DFT results

According to PET-OMat-S (machine-learned potential), V$_{Cu}^{0}$ in 2H delafossite copper gallium oxide (-1% biaxial (0001) strain, 32-atom supercell, elemental reference states) has a formation energy of 0.79 eV.
According to PBEsol, Si$_2$GeC (P$\bar{4}$m2, #115) has a volume of 14.9 Å³ per atom.
In the lab, NaNbO3 (Pbcm) shows a volume of 11.88 Å³/atom (diffraction). According to MACE-MPA-0 (machine-learned potential), tetragonal sodium niobate (P4/mbm, #127) has a volume of 12.5 Å³ per atom.
According to PBEsol, NbW3 (Cmmm) has a transverse speed of sound in a polycrystal of 2.804 km/s and an elastic Debye temperature of 369.7 K.
At the PBE level, a neutral Si vacancy (site 3 of 11) in GeSi11 (P3m1) (48-atom cell) shows a calculated gap between filled and empty levels of 0.000 eV.
At the PBEsol level, V$_{Pb}^{0}$ in a sheet of PbGeS$_3$ (20 atoms per supercell) (remark: doubtful) shows an ionization potential of 6.25 eV.
According to r²SCAN, a Zr$_2$Ga(101) slab (I4/mcm, #140) (thickness t = 10.5 Å) has a work function of 3.59 eV.
In experiments on Fe (Im-3m), the mean surface energy is 2.17 J/m². According to LDA (VWN), an epsilon-iron(0001) slab (thickness t = 3.8 Å) (remark: doubtful: it includes the strain energy of another functional's geometry) has a surface energy of 3.39 J/m².
According to PBEsol, YRu$_2$Si$_2$ (I4/mmm, #139) has a density of states within about 0.4 eV of the Fermi level of 0.518 states/eV per atom.
According to PBE, paraelectric cesium dihydrogen phosphate has a mean distance from P to its 4 nearest neighbours of 1.557 Å.
According to HSEsol, WMo$_3$O$_{12}$ (Pm, #6) has a calculated widest gap near the Fermi level of 2.571 eV and a calculated gap between filled and empty levels of 2.571 eV.
At the PBEsol level, FePtGa$_2$ (P4/mmm, #123) shows an elastic constant C44 of 77.04 GPa and a Poisson's ratio (Hill average) of 0.376.